Calculated properties

Formula & Symmetry & Functional & Volume [Å³ per atom] & measured \\
\hline
trigonal In$_{3}$Ag$_{2}$ & P$\bar{3}$m1, No. 164 & MACE-MPA-0 (machine-learned potential) & 24 & - \\
rock-salt YN & Fm-3m & PET-OMAD-S (machine-learned potential) & 14 & volume 14.50 Å³/atom (diffraction) \\